L12 VPd₃ (+1% biaxial strain in the (001) plane) was studied in PBEsol, where its V/N equals 14 Å3/atom. Experimentally, unstrained VPd3 (I4/mmm) has a volume of 14.34 Å³/atom (diffraction).
cubic krypton (space group Fm3̄m) was studied in MS0 (remark: doubtful), where its direction-averaged hole mass mh (harmonic mean) equals 2.906 m_0.
monoclinic C₆F₂N₄S₂ (space group P2₁/c) (at 6 GPa) was studied in rVV10, where its CBM effective mass equals 1.04 m_0.
hexagonal Cr₄NiGaC₂ (space group P6̄m2) (+1.5% uniaxial strain along [11-20]) was studied in LDA, where its V/N equals 10 Å3/atom.
rhombohedral CTe₁₄ (space group R3̄m) was studied in r2SCAN+rVV10+SOC, where its direction-averaged hole mass mh (harmonic mean) equals 0.475 m_0.
Al4Se4TeS (space group Pmm2) (+3% biaxial strain in the (100) plane, other dimensions held) was studied in HSE06, where its calculated smallest valence-to-conduction band gap at the same k-point equals 3.164 eV.
cubic MnCo₇ (space group Fm3̄m) (-1% biaxial strain in the (001) plane) was studied in PBEsol+DMFT, where its calculated energy gap equals 0.0 eV.
Within PBEsol, Al4SnSiS2 (space group I-4) is found to have a calculated smallest valence-to-conduction band gap at the same k-point of 1.152 eV.
trigonal In₂AlN₂Sb (space group P3̄m1) was studied in HSE06, where its V/N equals 15 Å3/atom.
triclinic C₆H₂₈N₆S₆Pb₂ (space group P1̄) was studied in mBEEF, where its calculated energy gap equals 2.1 eV.
Within HSE06, cubic LiYRhSb (space group F4̄3m) (remark: without LO-TO splitting) is found to have a highest optical phonon frequency at Γ of 342 cm^-1.
Within r2SCAN, orthorhombic V₂FeGa (space group Ama2) is found to have a mean density of states in a window of roughly ±0.2 eV centred on EF of 0.612 states/eV per atom.
Within r2SCAN+rVV10, hexagonal Nb₄Zn₃ (space group P6/mmm) is found to have a formation energy of -0.2 eV atom⁻¹.
tetragonal CoNiIn₁₂ (space group I4/mmm) (-1.5% biaxial strain in the (110) plane) was studied in r2SCAN, where its a equals 6.336 Å, its unit cell dimension c equals 15.89 Å, its crystal density equals 7.787 g cm⁻³, its avg. NN distance rNN equals 2.821 Å, its distance from indium to the closest atom in its first coordination shell equals 2.664 Å and its first-shell In bond distance (max.) equals 3.379 Å.
monoclinic RhCu₅ (space group P2/m) was studied in PBEsol, where its frequency of the lowest Γ-point optical mode (negative values denote imaginary frequencies) equals 86.31 cm^-1.
cubic SnNi₃S₄ (space group P4̄3m) was studied in PBEsol (remark: without LO-TO splitting), where its highest optical phonon frequency at Γ equals 331 cm^-1.
silicon-V (started as Cmcm) was studied in HSE12, where its calculated energy gap equals 0.0 eV. When Si (phase not stated) is measured, the band gap is 1.12 eV (indirect, intrinsic).
Within r2SCAN, orthorhombic Nb₆MoPd (space group Cmmm) (at 3 GPa) is found to have a first-shell Nb bond distance (max.) of 3.340 Å and a ΔV/V0 of -1.482 %.
monoclinic NbNO₂F₆ (space group C2/m) was studied in DD-RSH-CAM, where its calculated energy gap equals 10.2 eV.
Within r2SCAN+D3(BJ), tetragonal oxygen (space group I4/mmm) (at 4 GPa, started as I4/mmm) is found to have a V/N of 9 Å3/atom.
trigonal CsNaCd₂Sb₂ (space group P3̄m1) was studied in r2SCAN, where its formation energy equals -0.5 eV atom⁻¹.
Within PET-OMat-S (machine-learned potential), orthorhombic CsUAuTe₃ (space group Cmcm) is found to have a V/N of 37 Å3/atom.
Within PET-MAD-S 1.6 (machine-learned potential), trigonal Mg₃Hg₃Se₄Te₂ (space group P3m1) is found to have a formation energy of -0.8 eV atom⁻¹.
Within PET-OMat-S (machine-learned potential), monoclinic V₅Se₂S₂ (space group C2/m) (+2.4% biaxial strain in the (001) plane) is found to have an E(ε) − E(0) of 10.75 meV/atom and an average in-plane stress (tensile positive) of 4.702 GPa.
Na2Li2TiS2O2 (space group C2/m) (at 16 GPa) was studied in r2SCAN, where its a equals 10.96 Å, its cell parameter along the b axis equals 3.123 Å, its unit cell dimension c equals 7.358 Å, its crystal density equals 3.274 g cm⁻³, its avg. NN distance rNN equals 2.013 Å and its distance from oxygen to the closest atom in its first coordination shell equals 1.782 Å.
Within r2SCAN0, trigonal Cd₄Zn₄Se₇Te (space group P3m1) is found to have a calculated smallest valence-to-conduction band gap at the same k-point of 1.708 eV.
Within HSE06, tetragonal OsIn₃ (space group P4₂/mnm) is found to have a frequency of the lowest Γ-point optical mode (negative values denote imaginary frequencies) of 52.56 cm^-1.
Within PBEsol, tetragonal CsMg₄SbP₂ (space group P4/mmm) (remark: doubtful) is found to have a total (electronic + ionic) dielectric constant of 15.
orthorhombic PdAu₅Cu₄ (space group Cmmm) was studied in r2SCAN+rVV10, where its V/N equals 15 Å3/atom.
Within r2SCAN, tetragonal Hf₂MnPt₉ (space group P4/mmm) (spins ferromagnetic) is found to have a mean density of states in a window of roughly ±0.4 eV centred on EF of 0.487 states/eV per atom, a spin polarisation in the vicinity of the Fermi level of 14.20 % and a maximum local spin moment of 4.150 μ_B.
Within r2SCAN, Mo₂GaC MAX phase (space group P6₃/mmc) (+0.75% uniaxial strain along [11-20]) is found to have a V/N of 13 Å3/atom.
C5H4F2OS2 (space group C2/c) (+1.5% biaxial strain in the (100) plane, other dimensions held) was studied in HSE06+D3, where its calculated smallest valence-to-conduction band gap at the same k-point equals 4.567 eV.